Simulation summary

Crystal & Space group & Case & Method & Remark & Result & expt. \\
\hline
RuO2 & P42/mnm & +0.5% uniaxial strain along [100] & CHGNet 0.3.0 (machine-learned potential) & - & volume per atom 10.8 Å³/atom & unstrained RuO2 (P42/mnm): volume 10.45 Å³/atom (diffraction) \\
zinc silicide (ZnSi) & R-3m, rhombohedral & - & r2SCAN & - & calculated energy band gap 0.00 eV & - \\
SrMgS2O8 & R-3, rhombohedral & (0001) biaxial strain, ε = +1.5% & HSE06 & without LO-TO splitting & maximum zone-center phonon frequency (no LO-TO splitting) 1201 cm-1 & - \\
titanium telluride (Ti5Te) & Cmmm, orthorhombic & under 4 GPa pressure & HSE06 & - & lowest optical-branch frequency at the BZ center (negative for an imaginary mode) 142.7 cm-1 & - \\
Rh2Zn4GeSi & P-6m2, hexagonal & - & MACE-MPA-0 (machine-learned potential) & - & elastic modulus C44 43.01 GPa; Hill-averaged Poisson ratio 0.350; longitudinal wave velocity of the polycrystalline aggregate 4.927 km/s; S-wave velocity of the polycrystalline material 2.368 km/s; Debye temperature derived from elastic moduli 319.8 K & - \\
Ca3Sn2O7 & Cmmm & - & r2SCAN & - & E_f -2.31 eV per atom & - \\
MgMoN2 & P63mc & - & HSE06 & - & volume per atom 10.6 Å³/atom & MgMoN2 (P63/mmc): volume 9.68 Å³/atom (298 K, diffraction) \\
Ca-La-Zn compound CaLa2Zn & P4/mmm, tetragonal & ε_biax = +1.6% in the (100) plane, all other strains zero & PET-OMat-S (machine-learned potential) & - & strain energy per atom 3.063 meV atom⁻¹; average in-plane normal stress (+ tensile, − compressive) 0.884 GPa & - \\